Simulation summary

SrIr2B2 in Fddd / rev-vdW-DF2 / density of states within about 0.4 eV of the Fermi level 0.197 states/eV per atom
triclinic Cu4Si2Te5Se in P1, triclinic / HSE06 / density 5.616 g/cm³ / mean distance to the nearest neighbour 2.494 Å / lattice constant a 7.101 Å / lattice constant b 7.170 Å / lattice constant c 7.223 Å / mean distance from Se to its 4 nearest neighbours 2.476 Å
tetragonal Zr4TiC5(110) in I4/mmm, tetragonal, 6.9 Å film / HSE06 (remark: doubtful: it includes the strain energy of another functional's geometry) / surface energy 1.7 J/m²
tetragonal TiFePt2(100) in I4/mmm, tetragonal, 7.7 Å film / PBEsol (remark: doubtful) / work function 4.7 eV
4Hc-tantalum diselenide, Ta-site Ag (site 1 of 2), 1 in 12 / rVV10 / substitution energy 3.2 eV
tetragonal Ba2MgS2I2(100) in I4/mmm, tetragonal, 7.4 Å film / HISS / electron affinity 2.1 eV
cubic Hf2MnIr in Fm-3m, cubic / PBEsol / density of states within about 0.4 eV of the Fermi level 0.368 states/eV per atom
tetragonal RhPd8(110) in I4/mmm, tetragonal, 17.4 Å film / r2SCAN / surface energy 1.7 J/m²
tetragonal Mn3FeAl4 in P4/mmm, tetragonal / PBEsol / density of states within about 0.4 eV of the Fermi level 0.866 states/eV per atom / spin polarisation near the Fermi level -39.60 % / largest spin moment on one atom 2.036 μB
ZrPd3 in I4/mmm / PET-OMat-S (machine-learned potential) / energy of formation -0.8 eV per atom [experimental value: ZrPd3 (P63/mmc): formation enthalpy = -338 kJ/mol]
Sc5Al3 in C2/m, Ge substituting for Al (next to 12 Sc), 1 in 12 / HISS / density of states within about 0.4 eV of the Fermi level 0.599 states/eV per atom
monoclinic GaAlTe3(010) in Cc, monoclinic, 18.9 Å film / PET-OMat-S (machine-learned potential) / surface energy 0.3 J/m²